DFT results

compound & space group & system & method & result & expt. \\
\hline
rhombohedral Mg$_{2}$Cd$_{3}$S$_{3}$Te$_{2}$ & R3m & +1.6% strain applied along the [11$\bar{2}$0] axis & r2SCAN & cell volume per atom 28 Å³ per atom & - \\
FeAl & Cmcm & - & r2SCAN & cell volume per atom 13 Å³ per atom & FeAl (Pm-3m): volume = 12.32 Å³/atom (diffraction) \\
NbS & Cm & - & r²SCAN+rVV10 & density of electronic states g(E) within roughly 0.2 eV on either side of the Fermi level 0.242 states/eV per atom; mean magnitude of the group velocity on the Fermi surface 2.363 10⁵ m/s & - \\
tetragonal Ba$_{2}$Ca$_{2}$BiTe$_{2}$Br & I4/mmm & - & LDA & m$_{e}$* 0.36 mₑ & - \\
InGa3AsBi3 & R3m & on the lattice of InGa3AsSb3 & HSE12 & density of electronic states g(E) within roughly 0.2 eV on either side of the Fermi level 0.054 states/eV per atom & - \\
MgCd2Se3 & Cmc21 & +2% biaxial strain in the (001) plane & HISS & calculated E$_{gap}$ 2.5 eV & - \\
Cs2AgCl7 & I4/mmm & - & r2SCAN & a 7.697 Å; c-axis length 10.54 Å; crystal density 3.307 g/cm³; mean nearest-neighbour (NN) spacing 2.613 Å; Cs–neighbour distance averaged over the 12 closest atoms 3.827 Å & - \\
tetragonal Ba$_{3}$Sc$_{2}$O$_{6}$ & I4/mmm & - & PET-MAD-S 1.6 (machine-learned potential) & min. optical phonon freq. at Γ (imag. as negative) 71.28 cm⁻¹; κ$_{l}$,avg (300 K) 4.319 W m⁻¹ K⁻¹; κ$_{L}$ (⊥ c, 300 K) 5.139 W m⁻¹ K⁻¹; c-axis phonon thermal conductivity κ$_{ph}$ at room temperature 2.679 W m⁻¹ K⁻¹; mean phonon thermal conductivity κ$_{ph}$ at room temperature, excluding phonon-isotope scattering 4.328 W m⁻¹ K⁻¹ & - \\
orthorhombic strontium zinc oxide (SrZnO$_{2}$) & Pnma & - & rigid-ion Morse (force field) & cell volume per atom 14 Å³ per atom & volume = 13.90 Å³/atom (diffraction) \\
orthorhombic Zr$_{3}$Mo & Immm & - & r2SCAN & density of electronic states g(E) within roughly 0.2 eV on either side of the Fermi level 0.969 states/eV per atom; mean magnitude of the group velocity on the Fermi surface 3.796 10⁵ m/s & - \\
cubic HfCo$_{2}$Ga & Fm$\bar{3}$m & - & HSE06 & calculated E$_{gap}$ 0.0 eV & - \\
Ba2Te2SeS & P1 & +1.2% biaxial strain in the (001) plane & DSH+SOC & calculated smallest direct gap 1.793 eV & - \\